DFT results

Crystal; Space group; System; Method; Remark; Result; expt.
hexagonal lanthanum cobalt indium sulfide La3CoInS7; P63; spin polarization neglected; DFT (PBEsol); doubtful: the cells may differ in a second way, such as a distortion that only some of them made, so their differences needn't come from the stated change; E − E(FM start) 122.7 meV per Co atom; -
monoclinic GaAlSSe2; Cm; ordered Cm structure with 71% unlike-atom pairs; hybrid DFT (HSE06); -; ΔE relative to the Cc configuration 0.179 meV/atom; -
monoclinic C2H9N11O8; C2/c; under 1 GPa; HSE06+D3(BJ); -; electron effective mass m* 4.77 m_0; -
hexagonal intermetallic MnGa2Al6; P-62m; -; hybrid DFT (HSE06); doubtful; DOS within ~0.2 eV of EF 0.223 states/eV per atom; -
rhombohedral lithium gold hydride LiAuH2; R-3m; -; DFT (PBEsol); -; "elastic tensor component C33 117.4 GPa; elastic tensor component C44 26.03 GPa; νH 0.269; polycrystalline longitudinal sound velocity 3.202 km s⁻¹; S-wave velocity of the polycrystalline material 1.800 km s⁻¹; Debye temperature from elastic constants 276.2 K"; -
cubic intermetallic ZrRuCoIn; F-43m; -; hybrid DFT (HSE06); without LO-TO splitting; highest phonon wavenumber at q = 0 (without LO–TO splitting) 217 cm^-1; -
tetragonal sodium lutetium oxide NaLuO2; I41/amd; -; DFT (r2SCAN); -; average volume per atom 12.8 Å³ per atom; -
Mg2ScWO6; C2/m; -; TM; doubtful: a missing or small moment may come from starting with too little spin, or none; theoretical band gap 0.00 eV; -
hexagonal barium iron oxide BaFe4O7; P63/m; -; vdW-DF; not the ground state; "DOS within ~0.4 eV of EF 0.844 states/eV per atom; spin polarization P close to the Fermi level -24.75 %; max. atomic spin moment ms 3.616 μ_B"; -
monoclinic Zn2Hg4CdBeTe8; Cm; -; hybrid DFT (HSE06); -; theoretical band gap 0.78 eV; -
monoclinic platinum silver nickel silicide Pt2AgNiSi4; Pm; -; DFT (PBEsol); -; average volume per atom 14.5 Å³ per atom; -
trigonal GaIn5Sb5As; P3m1; +0.75% isotropic strain within the (0001) plane; HSE12; -; theoretical band gap 0.16 eV; -
tetragonal nickel aluminum germanide Ni5Al4Ge; P4/mmm; -; DFT (LDA); -; formation energy per atom -0.60 eV atom⁻¹; -
C6H18Cr2N12; R-3; +0.8% uniaxial strain along [1-100]; DFT (r2SCAN); -; total magnetic moment per atom 0.16 μB per atom; -
trigonal Lu3PBi2; P-3m1; -; TASK; -; theoretical band gap 0.00 eV; -
MoSSe; -; free-standing 2D crystal; HSE06@PBE; -; theoretical band gap 2.03 eV; -
tetragonal sodium molybdenum oxide Na3MoO4; I-42m; in the Na3CrO4 lattice; DFT (PBEsol); -; theoretical band gap 0.00 eV; -
tetragonal copper tin oxide Cu4SnO5; I4/m; -; MACE-MPA-0 (machine-learned potential); -; minimum optical phonon frequency ω_min at the Γ point (imaginary modes negative) -151.5 cm^-1; -
rhombohedral intermetallic Sc2Au2Cd3; R-3m; -3.6% biaxial strain in (0001), no Poisson relaxation; DFT (r2SCAN); -; "DOS within ~0.2 eV of EF 0.374 states/eV per atom; E_strained − E_unstrained 42.52 meV/atom; average in-plane stress (tensile positive) -9.787 GPa"; -
CsCoO2; Fd-3m; -; PBEsol+DMFT; -; theoretical band gap 2.21 eV; -
orthorhombic lead cadmium sulfide Pb3CdS4; Amm2; -; rev-vdW-DF2; -; hole effective mass (harmonic mean over directions) 0.239 m_0; -
Ba2LaBiO6; R-3; -; TM; doubtful; hole effective mass (harmonic mean over directions) 1.545 m_0; -
PbSnMgTe3; C2; -; hybrid DFT (HSE06); -; theoretical band gap 0.36 eV; -
tetragonal silver zinc fluoride Ag3Zn2F7; I4/mmm; under 4 GPa; hybrid DFT (HSE06); -; theoretical smallest direct gap 3.594 eV; -
cubic LaB6 (lanthanum hexaboride); Pm-3m; -; PET-MAD-S 1.6 (machine-learned potential); -; average volume per atom 10.4 Å³ per atom; volume 10.26 Å³/atom (diffraction)
Co4PtMn3; R3m; -; DFT (r2SCAN); doubtful; average volume per atom 13.1 Å³ per atom; -
tetragonal scandium indium nitride Sc4In3N7; I4/mmm; under 6 GPa; DFT (r2SCAN); -; "a 3.205 Å; unit-cell parameter c 31.82 Å; ρ_calc 6.322 g/cm3; ⟨dNN⟩ 2.224 Å; minimum distance from In to its nearest neighbors 2.266 Å; d_max from In to its first coordination shell 2.330 Å"; -
rhombohedral AgGaS2 (silver thiogallate); R-3m; +2.25% [11-20]/[1-100] shear strain; r2SCAN+rVV10; -; "hole effective mass (harmonic mean over directions) 0.564 m_0; E_strained − E_unstrained 1.161 meV/atom; shearing stress (τ) 0.824 GPa"; -
EuPtGe3; I4mm; +1.5% shear strain between [100] and [001]; DFT (r2SCAN); -; total magnetic moment per atom 1.36 μB per atom; unstrained EuPtGe3 (BaNiSn3-type tetragonal, I4mm): saturation moment per atom 1.3 μB (single crystal, in a saturating field, 1.85 K, magnetisation)
tetragonal intermetallic La2Ni2In; P4/mbm; +2.4% isotropic strain within the (100) plane; DFT (LDA); -; average volume per atom 21.4 Å³ per atom; -
trigonal tantalum osmium silver oxide TaOsAgO6; P312; -; DFT (PBEsol); -; total magnetic moment per atom 0.20 μB per atom; -
cubic lanthanum indium selenide La6InSe8; Fm-3m; -; DFT (r2SCAN); -; "DOS within ~0.4 eV of EF 0.400 states/eV per atom; Hill shear modulus 26.22 GPa; E_Hill 68.63 GPa; elastic tensor component C11 140.6 GPa; elastic tensor component C12 19.39 GPa; elastic tensor component C44 13.78 GPa"; -